tetragonal intermetallic FePt<sub>4</sub>Ni<sub>4</sub> (space group #139), -0.8% uniaxial strain along [100] by PBEsol => density of states within about 0.2 eV of the Fermi energy 0.958 states/eV per atom, spin polarization near the Fermi level -25.23 %, max. atomic spin moment m<sub>s</sub> 2.956 Bohr magnetons, E<sub>strain</sub> 0.777 meV per atom, axial stress under uniaxial loading (tensile positive) -2.412 GPa
cubic intermetallic NbNi<sub>5</sub> (space group #216), at 1.5 GPa by r²SCAN => lattice parameter a 6.514 angstrom, calculated density 9.285 g cm⁻³, mean nearest-neighbor separation 2.428 angstrom, shortest Nb nearest-neighbour distance 2.702 angstrom, distance from Nb to its farthest first-shell neighbor 2.821 angstrom, ΔV/V<sub>0</sub> -0.629 %
rhombohedral intermetallic YPdAu<sub>4</sub> (space group #160) by HSE06 => heat of formation -0.59 eV per atom
PdTe (space group Fm-3m) by r²SCAN => volume 21.6 Å^3/atom [lab value: PdTe (P63/mmc): volume = 21.17 Å³/atom (diffraction)]
orthorhombic TiNiSi<sub>3</sub> (titanium nickel silicide) (space group #65) by PBEsol => Debye characteristic temperature from elastic data 582.8 K
C2HgN2 (space group I-42d) by MACE-MPA-0+D3(BJ) (machine-learned potential) (remark: doubtful: it relaxed to a cell whose proportions differ from the given one's by over 8%) => volume 21.5 Å^3/atom [lab value: volume = 20.64 Å³/atom (diffraction)]
rhombohedral UCdO<sub>4</sub>, +4.5% biaxial strain in the (0001) plane, other dimensions held by MACE-MPA-0+D3(BJ) (machine-learned potential) => E<sub>strain</sub> 50.81 meV per atom, half-trace of the in-plane stress tensor (compression negative) 12.25 GPa
Sr3CaAg8 (space group C2) by r²SCAN => shortest Ag nearest-neighbour distance 2.766 angstrom, distance from Ag to its farthest first-shell neighbor 3.534 angstrom
orthorhombic CsHg<sub>2</sub>TlTe<sub>4</sub> (cesium mercury thallium telluride) (space group #23) by PBEsol (remark: without LO-TO splitting) => ω<sub>max</sub>(Γ) 191 cm^-1
tetragonal intermetallic ScMnAu<sub>2</sub> (space group #123) by PBEsol (remark: not the ground state) => volume 17.2 Å^3/atom
Cd3HgS2Te2 (space group R3m) by r²SCAN (remark: doubtful: differences from other cells or methods may come from unequal k-meshes, smearings or other settings) => G<sub>H</sub> 14.60 GPa, VRH Young's modulus 39.73 GPa, single-crystal elastic constant C11 71.96 GPa, single-crystal elastic constant C12 36.69 GPa, single-crystal elastic constant C13 33.15 GPa, single-crystal elastic constant C33 78.32 GPa
orthorhombic CsPbBr<sub>3</sub>, -2.4% uniaxial strain along [010], other dimensions held by HSE06 => photon energy at which the absorption coefficient reaches 10 μm⁻¹ 4.638 eV, reflectance at 589 nm 11.74 %, n(589 nm) 2.042, absorption index k at 589 nm 0.000, n(193 nm) 1.839, absorption index k at 193 nm 1.522
trigonal intermetallic CoRuAl (space group #156), on the lattice of CoAgAl by HSE06 (remark: doubtful: the cell isn't fully relaxed) => net magnetization 0.81 μ_B/atom
Ti4NiAg (space group P4/mmm), +1% biaxial strain in the (110) plane by PET-OMat-S (machine-learned potential) => volume 16.2 Å^3/atom
tetragonal intermetallic PtPd<sub>2</sub>Sn (space group #123) by PET-MAD-S 1.6 (machine-learned potential) => B<sub>0</sub> 146 GPa
cubic intermetallic TiFe<sub>4</sub>Zn (space group #216), +1.6% biaxial strain in the (110) plane, other dimensions held by PBEsol (remark: doubtful) => density of states within about 0.2 eV of the Fermi energy 0.632 states/eV per atom, spin polarization near the Fermi level 7.67 %, max. atomic spin moment m<sub>s</sub> 1.648 Bohr magnetons, E<sub>strain</sub> 7.560 meV per atom, half-trace of the in-plane stress tensor (compression negative) 6.731 GPa
MgHgSe2 (space group C2/m) by HSE06 => calculated electronic band gap 0.00 eV
orthorhombic Au<sub>2</sub>CdSiSe<sub>4</sub> (space group #31) by r²SCAN (remark: doubtful) => hole effective mass m<sub>h</sub>* harmonically averaged over directions 0.659 m_0
KCd4Bi3 (space group P4/mmm) by MACE-MPA-0 (machine-learned potential) => volume 32.9 Å^3/atom
tetragonal Ta<sub>2</sub>IrGe<sub>2</sub> (tantalum iridium germanide) (space group #127) by MS0 => density of states within about 0.2 eV of the Fermi energy 0.786 states/eV per atom
corundum-type Mg4Ta2O9 (space group P-3c1), +1.5% biaxial strain in the (0001) plane, other dimensions held by PBEsol => E<sub>strain</sub> 5.436 meV per atom, half-trace of the in-plane stress tensor (compression negative) 5.651 GPa
CdPb4S5 (space group I4/mmm), +2% uniaxial strain along [100] by r²SCAN => hole effective mass m<sub>h</sub>* harmonically averaged over directions 0.263 m_0, E<sub>strain</sub> 1.891 meV per atom, axial stress under uniaxial loading (tensile positive) 1.225 GPa
rhombohedral MgZnPbTiO<sub>6</sub> (space group #146), on the lattice of MgZnPbMnO6 by HLE17 (remark: doubtful) => hole effective mass m<sub>h</sub>* harmonically averaged over directions 1.731 m_0
rhombohedral Ba<sub>4</sub>TiRu<sub>3</sub>O<sub>12</sub> (barium titanium ruthenium oxide) (space group #166), at 5 GPa by AM05 => net magnetization 0.11 μ_B/atom
Cd2SeTe (space group Pmmn) by SevenNet-l3i5 (machine-learned potential) => volume 26.2 Å^3/atom
monoclinic WVSiGe<sub>3</sub> (space group #5) by PET-OMat-S (machine-learned potential) => volume 14.7 Å^3/atom
SrPbZn2O2S2 (space group P3m1, #156) by rev-vdW-DF2 => median optical transition energy 5.454 eV
monoclinic SrSi<sub>4</sub>O<sub>9</sub> (space group #5) by HISS => Debye characteristic temperature from elastic data 727.5 K
tetragonal Co<sub>3</sub>GeO<sub>4</sub> (space group #121) by r²SCAN => density of states within about 0.2 eV of the Fermi energy 0.313 states/eV per atom, spin polarization near the Fermi level -84.13 %, max. atomic spin moment m<sub>s</sub> 2.281 Bohr magnetons
trigonal WTiMoS<sub>6</sub> (tungsten titanium molybdenum sulfide) (space group #156) by GFN1-xTB (tight binding) (remark: doubtful: it relaxed to a cell whose proportions differ from the given one's by over 8%) => volume 17.1 Å^3/atom
monoclinic Be<sub>2</sub>Si<sub>2</sub>P<sub>3</sub>Bi (space group #5) by PBEsol => m<sub>e</sub>* 0.22 m_0
tetragonal AgAlSnTe<sub>4</sub> (silver aluminum tin telluride) (space group #82) by r²SCAN => heat of formation -0.33 eV per atom